How well do first-principles methods describe B13N2 (R-3m)?

### Volume
| source | value | notes |
|---|---|---|
| MACE-MPA-0 (machine-learned potential) | 7.082 Å³/atom | calculated |
| r²SCAN-L | 7.167 Å³/atom | calculated |
| DFT-r2SCAN | 7.162 Å³/atom | calculated |
| DFT-PBEsol | 7.114 Å³/atom | calculated |
| PET-MAD-S 1.6 (machine-learned potential) | 7.137 Å³/atom | calculated |
| experiment | 7.00 Å³/atom | 297 K, diffraction |

### Density
| source | value | notes |
|---|---|---|
| DFT-r2SCAN | 2.605 g/cm³ | calculated |
| experiment | 2.666 g/cm³ | - |

### Lattice constant c
| source | value | notes |
|---|---|---|
| DFT-r2SCAN | 12.38 Å | calculated |
| experiment | 12.254 Å | rhombohedral, boron carbide type, hexagonal setting, powder X-ray diffraction |
| experiment | 12.253 Å | 298 K, X-ray powder diffraction |
| experiment | 12.265 Å | 297 K, diffraction |

### Lattice constant a
| source | value | notes |
|---|---|---|
| DFT-r2SCAN | 5.482 Å | calculated |
| experiment | 5.454 Å | rhombohedral, boron carbide type, hexagonal setting, powder X-ray diffraction |